Calculated properties

PBEsol gives ordered Ge<sub>0.5</sub>Si<sub>0.5</sub>O<sub>2</sub> (space group P-42<sub>1</sub>m) (biaxially strained by +1.2% in the (001) plane) an energy difference ΔE with respect to the unstrained lattice of 2.901 meV atom⁻¹ and a direction-averaged in-plane stress σ<sub>ip</sub> (positive for tension) of 4.848 GPa.
When YSn3 (Pm-3m) is measured, a = 4.667 Å (experimental value quoted from Kawashima et al.). PBE predicts that AuCu3-type YSn<sub>3</sub> has a density of 7.009 g cm⁻³, a ⟨d<sub>NN</sub>⟩ of 3.341 Å, a lattice parameter along the a axis of 4.724 Å and an average of the 12 shortest interatomic distances from the Y site of 3.341 Å.
As measured, unstrained InN (P63mc) has a volume of 15.39 Å³/atom (diffraction). SCAN predicts that rock-salt InN (uniaxial strain ε = +1.5% along [001]) has a volume per atom of 12.6 Å^3/atom.
BLYP gives In<sub>2</sub>GaAlN<sub>4</sub> (space group Cm) (uniaxial strain ε = +0.75% along [100]) a hole effective mass m<sub>h</sub>* harmonically averaged over directions of 0.321 m₀.
PBE gives ZnIn<sub>2</sub>SnO<sub>6</sub> (space group P-6m2) (4.5 GPa) a lattice parameter along the a axis of 3.523 Å, a unit-cell parameter c of 11.87 Å, a density of 6.634 g cm⁻³, a ⟨d<sub>NN</sub>⟩ of 2.042 Å, a minimum first-shell distance around Sn of 1.977 Å and a maximum first-shell bond length around tin of 2.034 Å.
PBE predicts that Y<sub>3</sub>Ti<sub>3</sub>Al<sub>2</sub>C<sub>2</sub> (space group P4mm) has a heat of formation of -0.36 eV atom⁻¹.
PBEsol predicts that a sheet of BN (+1.6% biaxial strain in its plane) has an electron affinity χ of 1.43 eV.
GFN1-xTB (tight binding) predicts that ordered In<sub>0.5</sub>Ga<sub>0.5</sub>P (space group P3m1) has a volume per atom of 24.1 Å^3/atom.
PBE gives YLuSi<sub>2</sub>O<sub>7</sub> (space group C2) a conduction-band effective mass of 0.50 m₀.
rVV10 predicts that GeSe (space group Pnma) (at the lattice parameters of GeS) has a VRH shear modulus G of 27.08 GPa, a polycrystalline Young's modulus (Hill) of 69.45 GPa and a Poisson's ratio (Voigt–Reuss–Hill average) of 0.282.
Measurements on In0.5Al0.5N (alloy, wurtzite, P63mc) find an optical gap of 2.56 eV (film, sputtered on sapphire, degenerate n-type 10^20-10^21 cm-3, Burstein-Moss shifted). PBEsol predicts that ordered In<sub>0.5</sub>Al<sub>0.5</sub>N (space group P3m1) (uniaxial strain ε = +1.5% along [0001]) has a theoretical bandgap of 0.81 eV.
PBEsol predicts that Mn2PBr (space group Cm) (-2% uniaxial strain along [100]) has a N(E) within ~0.4 eV of E<sub>F</sub> of 0.428 states/eV per atom and a maximum local spin moment of 3.684 Bohr magnetons.
PBEsol gives CoCu<sub>3</sub> (space group Pmmm) (biaxially strained by +2% in the (001) plane) a maximum first-shell bond length around copper of 2.552 Å and an out-of-plane strain normal to (001) of -1.425 %.
RPBE gives a 2D form of CrTaS<sub>4</sub> (remark: not the ground state) a N(E) within ~0.2 eV of E<sub>F</sub> of 0.374 states/eV per atom, a spin polarisation in the vicinity of the Fermi level of 44.24 % and a maximum local spin moment of 2.832 Bohr magnetons.
r²SCANh gives ScPb2SbO6 (space group P4/mmm) (P4/mmm order with 33% unlike pairs) (remark: doubtful: it includes the strain energy of another functional's geometry) a relative energy vs. Fm-3m ordering of 70.95 meV atom⁻¹.
mBJ predicts that Pb<sub>6</sub>SSe<sub>3</sub>Te<sub>2</sub> (space group Pm) (remark: doubtful) has a conduction-band effective mass of 0.18 m₀.
revPBE+D3(BJ) predicts that GaAlN2 (space group P3m1) has a conduction-band effective mass of 0.25 m₀.
Experiment gives unstrained MnF2 (P42/mnm) a volume of 13.10 Å³/atom (diffraction). PW91 predicts that rutile MnF<sub>2</sub> (biaxially strained by +3.6% in the (001) plane) (remark: not the ground state) has a volume per atom of 13.8 Å^3/atom.
Measurements on FePt (P4/mmm) find an ordered moment of 2.8 μB (for Fe, by neutron diffraction, on a bulk sample). r²SCAN gives L10 FePt (space group P4/mmm) a N(E) within ~0.2 eV of E<sub>F</sub> of 0.562 states/eV per atom, an average v<sub>F</sub> of 5.873 10⁵ m/s, a spin polarisation in the vicinity of the Fermi level of -49.79 % and a maximum local spin moment of 3.169 Bohr magnetons.
PBE gives GeCu<sub>2</sub>O<sub>4</sub> (space group I-42m) a volume per atom of 12.2 Å^3/atom.
SevenNet-l3i5 (machine-learned potential) gives CaLa<sub>2</sub>SnO<sub>6</sub> (space group R-3) a volume per atom of 15.0 Å^3/atom.
PBE gives Ba<sub>2</sub>CaHf<sub>3</sub>O<sub>9</sub> (space group Amm2) (uniaxial strain ε = +2.4% along [100]) a conduction-band effective mass of 0.54 m₀.
PBEsol predicts that TaNb<sub>2</sub>AsO<sub>10</sub> (space group P-4) has a density of 5.410 g cm⁻³, a ⟨d<sub>NN</sub>⟩ of 1.780 Å, a lattice parameter along the a axis of 6.768 Å, a unit-cell parameter c of 4.031 Å and an average of the 4 shortest interatomic distances from the As site of 1.716 Å.
PBE gives Pb<sub>2</sub>ZrTiO<sub>6</sub> (space group Pmm2) (remark: doubtful: it includes the strain energy of another functional's geometry) a heat of formation of -2.37 eV atom⁻¹.